DFT results

Li2SrTaNbO7 (space group I4mm), 1 + 1 superlattice | AM05 | atomic volume: 11.9 Å3/atom
ordered Y2Al0.5Ga0.5N3 (space group P-3m1), 2 + 2 superlattice | DFT-PBE | atomic volume: 12.9 Å3/atom
ordered TiZrSi0.5Ge0.5 (space group C2/m), 2 + 2 superlattice | DFT-PBEsol | atomic volume: 17.6 Å3/atom
ordered Cd0.5Zn0.25Hg0.25S0.5Se0.5 (space group P3m1), 3 + 3 superlattice | Stillinger-Weber (force field) | atomic volume: 25.1 Å3/atom
CoIr (space group R-3m), 1 + 1 superlattice | rSCAN (remark: not the ground state; doubtful) | atomic volume: 13.0 Å3/atom
ordered AgIn0.5Ga0.5Se2 (space group I-4), 3 + 3 superlattice | DFT-PBEsol | atomic volume: 25.8 Å3/atom
ordered AlAs0.5P0.5 (space group P3m1), 2 + 2 superlattice | DFT-r2SCAN | atomic volume: 21.7 Å3/atom
InSn (space group P4/nmm), 2 + 2 superlattice | PET-OMAD-S (machine-learned potential) (remark: doubtful: it relaxed to a cell whose proportions differ from the given one's by over 8%) | atomic volume: 26.0 Å3/atom
ordered Ta2Mo0.5W0.5Co (space group P4/nmm), 2 + 2 superlattice | MACE-MPA-0 (machine-learned potential) | atomic volume: 15.6 Å3/atom
ordered Sr0.5Ba0.5HfO3 (space group P4/mmm) | MACE-MPA-0 (machine-learned potential) | atomic volume: 14.5 Å3/atom
ordered ThNBr0.5Cl0.5 (space group P21/m), 2 + 2 superlattice | DFT-PBEsol | atomic volume: 19.6 Å3/atom
Ru-Ni compound Ru2Ni (space group P-3m1) | PET-OMat-S (machine-learned potential) | atomic volume: 13.0 Å3/atom
ordered In0.5Al0.5S0.25Se0.75 (space group P3m1) | PBE+D3(BJ) | atomic volume: 25.7 Å3/atom
ordered Hg0.5Mg0.5S (space group P63mc) | PET-OMat-S (machine-learned potential) | atomic volume: 25.0 Å3/atom
CoNiTe4 (cobalt nickel telluride) (space group P-3m1), 1 + 1 superlattice | AM05 | atomic volume: 22.3 Å3/atom
NbWRe2P4 (niobium tungsten rhenium phosphide) (space group Pmm2), 1 + 1 superlattice | DFT-PBEsol | atomic volume: 14.3 Å3/atom
ordered Sr0.5Ba0.5Hf0.5Zr0.5O3 (space group P4/mmm), 2 + 2 superlattice | DFT-PBEsol | atomic volume: 14.2 Å3/atom
Rh (space group Fm-3m) | PET-OMAD-S (machine-learned potential) | atomic volume: 13.5 Å3/atom; vs experiment: volume 13.75 Å³/atom (diffraction)
cubic perovskite BaTiO3 | DFT-PBE | atomic volume: 13.2 Å3/atom; vs experiment: volume 13.61 Å³/atom (diffraction)
ordered Cd0.5Hg0.5Se (space group P3m1) | DFT-PBEsol | atomic volume: 28.7 Å3/atom
MgGeAsP (space group I212121), 1 + 1 superlattice | DFT-r2SCAN | atomic volume: 23.3 Å3/atom
CoNiP2 (cobalt nickel phosphide) (space group P-3m1) | DFT-PBE | atomic volume: 12.3 Å3/atom
Nb2TiVSi4 (niobium titanium vanadium silicide) (space group Pmm2) | DFT-PBEsol | atomic volume: 14.7 Å3/atom
Zr3CN (space group R-3) | DFT-PBEsol | atomic volume: 14.6 Å3/atom
alpha-SnTe | PET-OMat-S (machine-learned potential) | atomic volume: 33.2 Å3/atom; vs experiment: SnTe (Fm-3m): volume 31.45 Å³/atom (diffraction)
LiCuClBr (space group Pm), 1 + 1 superlattice | PET-OMat-S (machine-learned potential) | atomic volume: 22.1 Å3/atom
Y6AlGaC2 (space group Fm-3m), 1 + 1 superlattice | DFT-PBEsol | atomic volume: 22.4 Å3/atom
Y-Ir-Mg-Al compound Y2Ir2MgAl (space group Pmma), 2 + 2 superlattice | DFT-PBEsol | atomic volume: 18.5 Å3/atom
Y2HfTiC8 (space group Pmmm), 1 + 1 superlattice | DFT-PBEsol | atomic volume: 9.7 Å3/atom
LuScPBi (space group P2/m), 1 + 1 superlattice | DFT-PBE | atomic volume: 24.1 Å3/atom
Sc-Ag-Mg compound ScAg2Mg (space group Fm-3m) | DFT-PBEsol | atomic volume: 18.4 Å3/atom
ordered Al0.5Ga0.5N (space group Pca21), 2 + 2 superlattice | PET-OMAD-S (machine-learned potential) | atomic volume: 10.9 Å3/atom